Crystal  Symmetry  Case  measured  Functional  Result
K2PdC2  P-3m1, no. 164  -  -  PBE  stiffness matrix element C33 243.8 GPa; stiffness matrix element C44 5.79 GPa; ν_VRH 0.308
Sc3InGaN5  I4mm  -  -  PBE0  theoretical energy gap 2.23 eV
ordered Ge0.1Si0.9  I-4m2, no. 119  +1.6% [100] uniaxial strain, lateral dimensions fixed  -  Tersoff (force field)  strain energy 2.819 meV/atom; stress along the uniaxial loading direction (positive for tension) 2.764 GPa
Nb3Te4  P63/m  +1% biaxial strain in the (0001) plane  unstrained Nb3Te4 (P63/m): volume = 25.69 Å³/atom (diffraction)  PBE  atomic volume 26.5 Å³/atom